{"compound": "PbNb6Se16", "space_group": "Amm2", "method": "TASK", "density of electronic states g(E) within roughly 0.4 eV on either side of the Fermi level [states/eV per atom]": 0.337}
{"compound": "NbP6O12", "space_group": "R-3", "method": "vdW-DF2", "density of electronic states g(E) within roughly 0.4 eV on either side of the Fermi level [states/eV per atom]": 0.290}
{"compound": "Co5Ni2Ge4", "space_group": "P3m1", "method": "mBEEF", "density of electronic states g(E) within roughly 0.4 eV on either side of the Fermi level [states/eV per atom]": 0.564, "spin polarization ratio near the Fermi energy [%]": -26.53, "highest spin magnetic moment among all atomic sites [μB]": 1.898}
{"compound": "MnPtCu2", "space_group": "I4/mmm", "system": "↑↑↓", "method": "DFT (PBEsol)", "density of electronic states g(E) within roughly 0.4 eV on either side of the Fermi level [states/eV per atom]": 0.493, "spin polarization ratio near the Fermi energy [%]": -8.59, "highest spin magnetic moment among all atomic sites [μB]": 3.618, "relative total energy (ferromagnetic start = 0) [meV per Mn atom]": 87.11}
{"compound": "Ti8C2N3", "space_group": "C2/m", "system": "biaxially strained by -0.75% in the (001) plane", "method": "DFT (PBEsol)", "density of electronic states g(E) within roughly 0.4 eV on either side of the Fermi level [states/eV per atom]": 0.493, "total energy per atom referenced to zero strain [meV atom⁻¹]": 1.752, "average in-plane stress (tensile positive) [GPa]": -3.217}
{"compound": "V2WN3", "space_group": "P3", "system": "biaxially strained by +1% in the (0001) plane", "method": "DFT (r2SCAN)", "density of electronic states g(E) within roughly 0.4 eV on either side of the Fermi level [states/eV per atom]": 0.619, "total energy per atom referenced to zero strain [meV atom⁻¹]": 3.891, "average in-plane stress (tensile positive) [GPa]": 6.468}
{"compound": "TaGe2", "space_group": "Pnma", "method": "DFT (r2SCAN)", "density of electronic states g(E) within roughly 0.4 eV on either side of the Fermi level [states/eV per atom]": 0.431}
{"compound": "La5Zn2Sn", "space_group": "I4/mcm", "method": "r²SCAN+D3(BJ)+SOC", "density of electronic states g(E) within roughly 0.4 eV on either side of the Fermi level [states/eV per atom]": 1.075}
{"compound": "NbMnAl", "space_group": "P63/mmc", "system": "alternating spin-up and spin-down (11-20) planes", "method": "HISS", "density of electronic states g(E) within roughly 0.4 eV on either side of the Fermi level [states/eV per atom]": 0.450, "highest spin magnetic moment among all atomic sites [μB]": 4.139, "total energy relative to the ferromagnetically initialized calculation [meV per Mn atom]": 247.0}
{"compound": "Lu8AsP3Sb4", "space_group": "I4/mmm", "method": "DFT (r2SCAN)", "density of electronic states g(E) within roughly 0.4 eV on either side of the Fermi level [states/eV per atom]": 0.102}
{"compound": "Nb2WSi3C6", "space_group": "P3m1", "method": "SCAN", "density of electronic states g(E) within roughly 0.4 eV on either side of the Fermi level [states/eV per atom]": 0.362}
{"compound": "NbPd6Cu", "space_group": "Amm2", "system": "biaxially strained by +1% in the (010) plane", "method": "DFT (PBEsol)", "density of electronic states g(E) within roughly 0.4 eV on either side of the Fermi level [states/eV per atom]": 0.761, "total energy per atom referenced to zero strain [meV atom⁻¹]": 3.062, "average in-plane stress (tensile positive) [GPa]": 3.394}
{"compound": "W4ReMo3Sn4", "space_group": "Amm2", "system": "biaxially strained by +0.75% in the (100) plane", "method": "r²SCAN+SOC", "density of electronic states g(E) within roughly 0.4 eV on either side of the Fermi level [states/eV per atom]": 0.401}
{"compound": "TaV3Cu2", "space_group": "C2/m", "method": "DFT (r2SCAN)", "density of electronic states g(E) within roughly 0.4 eV on either side of the Fermi level [states/eV per atom]": 0.859, "energy relative to the ordered Amm2 structure [meV atom⁻¹]": -1.537}
{"compound": "Sr3CaAu6Ag2", "space_group": "F222", "system": "under 2 GPa", "method": "GAM", "density of electronic states g(E) within roughly 0.4 eV on either side of the Fermi level [states/eV per atom]": 0.332}
{"compound": "Sc2Co3Ir3B4", "space_group": "P6/mmm", "system": "strained +3.38% in shear between [1-100] and [0001]", "method": "DFT (PBEsol)", "density of electronic states g(E) within roughly 0.4 eV on either side of the Fermi level [states/eV per atom]": 0.545, "highest spin magnetic moment among all atomic sites [μB]": 0.000, "total energy per atom referenced to zero strain [meV atom⁻¹]": 5.581, "shear stress σs [GPa]": 4.581}
{"compound": "VAu4", "space_group": "I4/m", "system": "parallel (FM) spin order", "experiment": "VAu4 (I4/m): ordered moment 1 μB (for V, pulsed-field magnetization)", "method": "vdW-DF2", "density of electronic states g(E) within roughly 0.4 eV on either side of the Fermi level [states/eV per atom]": 0.741, "spin polarization ratio near the Fermi energy [%]": 59.91, "highest spin magnetic moment among all atomic sites [μB]": 1.570}
{"compound": "Ca2LaIn9", "space_group": "I4/mmm", "system": "I4/mmm order with 67% unlike pairs", "method": "mTASK", "density of electronic states g(E) within roughly 0.4 eV on either side of the Fermi level [states/eV per atom]": 0.448}
{"compound": "PbGe14Si", "space_group": "P3m1", "system": "under 1 GPa", "method": "GFN1-xTB (tight binding)", "density of electronic states g(E) within roughly 0.4 eV on either side of the Fermi level [states/eV per atom]": 0.115}
{"compound": "C4H6Se4", "space_group": "P21/c", "method": "r²SCAN+D3(BJ)", "density of electronic states g(E) within roughly 0.4 eV on either side of the Fermi level [states/eV per atom]": 0.154}
{"compound": "ZrTa3Pt2Ge4", "space_group": "P1", "method": "r²SCAN+D3(BJ)-ATM", "density of electronic states g(E) within roughly 0.4 eV on either side of the Fermi level [states/eV per atom]": 0.349}
{"compound": "Nb2WMoCo8", "space_group": "P3m1", "method": "DFT (r2SCAN)", "remark": "doubtful: a missing or small moment may come from starting with too little spin, or none", "density of electronic states g(E) within roughly 0.4 eV on either side of the Fermi level [states/eV per atom]": 1.446, "Voigt–Reuss–Hill shear modulus [GPa]": 122.5, "Young's modulus (Voigt–Reuss–Hill average) [GPa]": 320.0, "second-order elastic constant C11 [GPa]": 479.8, "second-order elastic constant C12 [GPa]": 187.4, "second-order elastic constant C13 [GPa]": 170.1}
{"compound": "TaW3S4Se4", "space_group": "Imm2", "system": "biaxially strained by -1.6% in the (010) plane", "method": "rVV10", "density of electronic states g(E) within roughly 0.4 eV on either side of the Fermi level [states/eV per atom]": 0.341, "total energy per atom referenced to zero strain [meV atom⁻¹]": 7.686, "average in-plane stress (tensile positive) [GPa]": -3.739}
{"compound": "Ru3Pd3Al5Ge", "space_group": "Cmm2", "method": "MS-PBEl", "density of electronic states g(E) within roughly 0.4 eV on either side of the Fermi level [states/eV per atom]": 0.226}
{"compound": "CoPt7", "space_group": "Fm-3m", "system": "magnetic ordering: ferromagnetic", "method": "TM", "density of electronic states g(E) within roughly 0.4 eV on either side of the Fermi level [states/eV per atom]": 1.073, "spin polarization ratio near the Fermi energy [%]": -15.72, "highest spin magnetic moment among all atomic sites [μB]": 2.215}
{"compound": "Cs3KO8", "space_group": "C2", "method": "AM05", "density of electronic states g(E) within roughly 0.4 eV on either side of the Fermi level [states/eV per atom]": 1.268}
{"compound": "ZnTi2O4", "space_group": "Cmcm", "method": "GFN1-xTB (tight binding)", "remark": "doubtful: the average over energy may be far from the value at the Fermi level itself, and can even change the other way", "density of electronic states g(E) within roughly 0.4 eV on either side of the Fermi level [states/eV per atom]": 0.758}
{"compound": "NbCo2", "space_group": "P63/mmc", "method": "MS0", "density of electronic states g(E) within roughly 0.4 eV on either side of the Fermi level [states/eV per atom]": 1.000, "spin polarization ratio near the Fermi energy [%]": 13.40, "highest spin magnetic moment among all atomic sites [μB]": 1.411}
{"compound": "PtNi7B4", "space_group": "Cmm2", "method": "OFR2", "density of electronic states g(E) within roughly 0.4 eV on either side of the Fermi level [states/eV per atom]": 0.639}
{"compound": "NbMo3Se7Te", "space_group": "P3m1", "system": "+2% equibiaxial strain in (0001), other strain components zero", "method": "rev-vdW-DF2", "remark": "doubtful: the average over energy may be far from the value at the Fermi level itself, and can even change the other way", "density of electronic states g(E) within roughly 0.4 eV on either side of the Fermi level [states/eV per atom]": 0.268}
{"compound": "ZrTiIr4Cu2", "space_group": "P4/mmm", "system": "under 4 GPa", "method": "SOGGA", "density of electronic states g(E) within roughly 0.4 eV on either side of the Fermi level [states/eV per atom]": 0.721}
{"compound": "Hf8NiCo3", "space_group": "P4/mmm", "method": "DFT (PBEsol)", "density of electronic states g(E) within roughly 0.4 eV on either side of the Fermi level [states/eV per atom]": 1.028, "spin polarization ratio near the Fermi energy [%]": -8.30, "highest spin magnetic moment among all atomic sites [μB]": 0.541}